## Be₂CaN₂ (space group I4/mcm)
GW (G0W0 from PBE) results
calculated band-gap energy: 3.68 eV

## YSrO (space group C2/m), (110) facet, film thickness 7.8 Å
hybrid DFT (HSE06) results
calculated band-gap energy: 0.00 eV

## ordered PbSn₃Se₂.₅S₁.₅ (space group Cm)
r²SCANh results
calculated band-gap energy: 1.04 eV

## Ag₅Se₄ (space group I4/m), (101) facet, film thickness 11.8 Å
hybrid DFT (HSE06) results
calculated band-gap energy: 0.00 eV

## NiRuSc₂ (space group P4/mmm)
BEEF-vdW results
calculated band-gap energy: 0.00 eV

## Fe₂EuP₂ (space group I4/mmm), (101) facet, film thickness 7.1 Å
DFT (r2SCAN) results
calculated band-gap energy: 0.00 eV
measured: bulk Fe2EuP2 (I4/mmm): band gap = 0 eV (metallic, no gap)

## AlHf₂C MAX phase (space group P6₃/mmc), (101̄0) facet, film thickness 11.2 Å
DFT (r2SCAN) results
calculated band-gap energy: 0.00 eV

## BaAl4O7 (space group P63/m)
DFT-PBEsol results
calculated band-gap energy: 4.70 eV

## CuMg₂Ca₂Se₅ (space group Imm2)
DFT-PBEsol results
calculated band-gap energy: 0.00 eV

## Nb₄HfN₅ (space group I4/m), (100) facet, film thickness 3.5 Å
hybrid DFT (HSE06) results
calculated band-gap energy: 0.00 eV

## SrOs2O6 (space group P-31m), (11-20) surface, 10.6 Å film
HISS+SOC results
remark: doubtful: the cells may differ in a second way, such as a distortion that only some of them made, so their differences needn't come from the stated change
calculated band-gap energy: 0.86 eV

## Sc₆Ge₂PTe₃ (space group C2/m), (010) facet, film thickness 17.7 Å
hybrid DFT (HSE06) results
calculated band-gap energy: 0.00 eV

## Sn₂VS₅Se (space group Cm)
HSE06+D3(BJ) results
remark: doubtful
calculated band-gap energy: 0.40 eV

## Sr₂GeAsSb (space group P1̄), (100) facet, film thickness 13.5 Å
DFT (r2SCAN) results
calculated band-gap energy: 0.69 eV

## Co₃Hf₂Ge, (101̄0)-oriented slab, around 9 Å in thickness, indices relative to the ordered structure's axes, outermost Co exchanged for Mn
hybrid DFT (HSE06) results
calculated band-gap energy: 0.00 eV

## CuV₃ (space group Cmmm), (100) facet, film thickness 9.2 Å
HISS results
calculated band-gap energy: 0.00 eV